Within hybrid DFT (HSE06), ArTl2PdF6 (I4/mmm) is found to have a theoretical VBM–CBM gap of 2.9 eV.
KZrSe2 (R-3m) was studied in hybrid DFT (HSE06), where its theoretical VBM–CBM gap equals 0.0 eV.
Within GW (G0W0 from r2SCAN), the lithium mercury scandium telluride Li2HgSc2Te5 (R3m) (start: r²SCAN) is found to have a theoretical VBM–CBM gap of 1.2 eV.
Within hybrid DFT (HSE06), KCaBi (P4/nmm) is found to have a theoretical VBM–CBM gap of 1.4 eV.
IrSeBr (C2/m) was studied in hybrid DFT (HSE06), where its theoretical VBM–CBM gap equals 1.8 eV.
Within hybrid DFT (HSE06), the cesium bismuth scandium fluoride CsBiScF7 (Cmcm) is found to have a theoretical VBM–CBM gap of 6.6 eV.
the gadolinium boride GdB9 (P4/mmm) was studied in DFT (r2SCAN), where its theoretical VBM–CBM gap equals 0.0 eV.
Within hybrid DFT (HSE06), SbBO3 (Pna21) is found to have a theoretical VBM–CBM gap of 5.2 eV.
the lanthanum telluride La2Te (I4/mmm) was studied in DFT (PBE), where its theoretical VBM–CBM gap equals 0.0 eV.
Within hybrid DFT (HSE06), Tl3AsSe3 (R3m) is found to have a theoretical VBM–CBM gap of 1.0 eV. Experimentally, it has a band gap of 1.3 eV.
Within hybrid DFT (HSE06), the calcium lead iridium oxide Ca2PbIrO6 (P21) is found to have a theoretical VBM–CBM gap of 1.2 eV.
P2-NaCoO2 was studied in r2SCAN+U, where its theoretical VBM–CBM gap equals 2.7 eV.
Within hybrid DFT (HSE06), the lead platinum oxide PbPtO3 (P63) is found to have a theoretical VBM–CBM gap of 2.8 eV.
RbGeCl3 (Pm-3m) was studied in hybrid DFT (HSE06), where its theoretical VBM–CBM gap equals 1.1 eV. Measurements on RbGeCl3 (P21/m) find an optical gap of 3.9 eV (powder, UV-visible absorption edge).
Within DFT (r2SCAN), RbNi2AsP (P4/nmm) is found to have a theoretical VBM–CBM gap of 0.0 eV.
Within hybrid DFT (HSE06), the potassium lithium telluride KLiTe (P4/nmm) is found to have a theoretical VBM–CBM gap of 3.3 eV.
Within DFT (PBE), byströmite (MgSb2O6) is found to have a theoretical VBM–CBM gap of 1.1 eV. Experimentally, MgSb2O6 (P42/mnm) has an optical gap of 4.3 eV (powder, optical).
Within DFT (PBE), KBOS (Cmc21) is found to have a theoretical VBM–CBM gap of 2.9 eV.
NaGaO2 (Pna21) was studied in hybrid DFT (HSE06), where its theoretical VBM–CBM gap equals 4.7 eV.
Within hybrid DFT (HSE06), Na3TeO3F3 (R3) is found to have a theoretical VBM–CBM gap of 4.6 eV.
Within hybrid DFT (HSE06), the sodium fluoride NaF (P63/mmc) is found to have a theoretical VBM–CBM gap of 8.4 eV. In the lab, NaF (Fm-3m) shows a band gap of 11.5 eV.
Within DFT (r2SCAN), Y3Sn intermetallic (Pm-3m) is found to have a theoretical VBM–CBM gap of 0.0 eV.
Within DFT (r2SCAN), K2MgGeS4 (I-4) is found to have a theoretical VBM–CBM gap of 3.5 eV.
BiSeI (Pnma) was studied in hybrid DFT (HSE06), where its theoretical VBM–CBM gap equals 2.1 eV. As measured, it has a band gap of 1.31 eV (single crystal, optical measurement).